DFT results

In7GaSe8 (P3m1), neutral Se vacancy (site 8 of 8), 48-atom cell by HSE06+D3(BJ) → computed largest gap near EF 0.984 eV, computed energy gap between occupied and unoccupied states 0.984 eV
Mg3CdSe4 (P-43m), neutral Cd-on-Mg antisite, 32-atom cell by r2SCAN → computed largest gap near EF 2.474 eV, computed energy gap between occupied and unoccupied states 2.474 eV
Cd4AsSe2I (I-42m), Te substituting for Se, 1 in 8 by HSE06 → computed largest gap near EF 1.261 eV, computed energy gap between occupied and unoccupied states 1.261 eV
HgCd₅S₄Te₂ (P1, no. 1), As-on-S substitution (As(S)) (site 3 of 4), 1 in 16 by HSE06 → computed largest gap near EF 0.763 eV, computed energy gap between occupied and unoccupied states 0.000 eV
SiO₂ (silicon(IV) oxide) (I4̄2d, no. 122) by MS-B86bl → computed largest gap near EF 6.654 eV, computed energy gap between occupied and unoccupied states 6.654 eV; vs experimental value: SiO2 (phase not stated): band gap = 9.0 eV (indirect)
Ga₁₁ZnIn₃P₁₅ (P1, no. 1) by OFR2 → computed largest gap near EF 1.588 eV, computed energy gap between occupied and unoccupied states 0.000 eV
ZnCdSe₂ (Pmn2₁, no. 31) by HSE06 → computed largest gap near EF 1.818 eV, computed energy gap between occupied and unoccupied states 1.818 eV; vs experimental value: ZnCdSe2 (alloy, F-43m): band gap = 2.1 eV (experimental value quoted from Adachi's 2009 compilation)
CuLaO₂ (P6₃/mmc, no. 194) by DD-RSH-CAM → computed largest gap near EF 4.741 eV, computed energy gap between occupied and unoccupied states 4.741 eV
purpurite (manganese(III) orthophosphate) by r2SCAN (remark: not the ground state) → computed largest gap near EF 0.778 eV, computed energy gap between occupied and unoccupied states 0.287 eV
Al₃InN₄ (R3m, no. 160), Ga-on-Al substitution (Ga(Al)) (site 1 of 3), 1 in 12 by GW (G0W0@r2SCAN) → computed largest gap near EF 2.566 eV, computed energy gap between occupied and unoccupied states 2.566 eV
Al₂ScN₃ (I4̄m2, no. 119) by CAM-B3LYP → computed largest gap near EF 6.788 eV, computed energy gap between occupied and unoccupied states 6.788 eV
Ga₂S₂Te (I4₁md, no. 109), P-on-S substitution (P(S)), 1 in 12 by HSE12s (remark: doubtful) → computed largest gap near EF 2.615 eV, net spin magnetic moment per cell 0.000 Bohr magnetons, largest local magnetic moment (spin contribution) 0.002 Bohr magnetons
K5CoSeO2 (P4/mmm), Sb substituting for Se, 1 in 4 by GAM → computed largest gap near EF 0.677 eV, computed energy gap between occupied and unoccupied states 0.000 eV
Bi5SbS4Te5 (P3m1), P substituting for S (site 2 of 4), 25% P by LDA → computed largest gap near EF 0.286 eV, computed energy gap between occupied and unoccupied states 0.000 eV
CdIn2SnO6 (R3) by r2SCAN → computed largest gap near EF 1.592 eV, computed energy gap between occupied and unoccupied states 1.592 eV
MgCu2GeTe4 (I-42m), Ag substituting for Cu, 1 in 10 by HSE06 → computed largest gap near EF 0.964 eV, computed energy gap between occupied and unoccupied states 0.964 eV
TiGe₃O₈ (Pmmm, no. 47), Sb-on-Ti substitution (Sb(Ti)), 1 in 4 by r2SCAN → computed largest gap near EF 1.720 eV, computed energy gap between occupied and unoccupied states 0.354 eV
MoI3 (Pmmn), Te substituting for I (site 2 of 4), 1 in 24 by RS-DDH → computed largest gap near EF 1.236 eV, computed energy gap between occupied and unoccupied states 1.236 eV, net spin magnetic moment per cell 1 Bohr magnetons
GaCsSe₂ (C2/c, no. 15) by HSE06 → computed largest gap near EF 3.469 eV, computed energy gap between occupied and unoccupied states 3.469 eV
Sr2GeO4 (I4/mmm), neutral Ge interstitial, 35-atom cell by r2SCAN0 → computed largest gap near EF 3.462 eV, computed energy gap between occupied and unoccupied states 3.462 eV
CaBa₄F₁₀ (I4/m, no. 87), neutral Ca-on-Ba antisite (Ca(Ba)), 30-atom cell by optB88-vdW → computed largest gap near EF 6.385 eV, computed energy gap between occupied and unoccupied states 6.385 eV
Hf₂SSe₃ (P3m1, no. 156), Zr-on-Hf substitution (Zr(Hf)) (next to 6 Se), 1 in 8 by PBE0@PBE → computed largest gap near EF 1.892 eV, computed energy gap between occupied and unoccupied states 1.892 eV; vs experimental value: undoped Hf2SSe3 (alloy, P-3m1): band gap = 1.35 eV (300 K, optical absorption edge)
ZnMg₅O₆ (Pmmm, no. 47) by DD-RSH-CAM → computed largest gap near EF 7.199 eV, computed energy gap between occupied and unoccupied states 7.199 eV
CuLa₃GeS₇ (P6₃, no. 173) by PBEsol0 → computed largest gap near EF 3.294 eV, computed energy gap between occupied and unoccupied states 3.294 eV; vs experimental value: band gap = 2.57 eV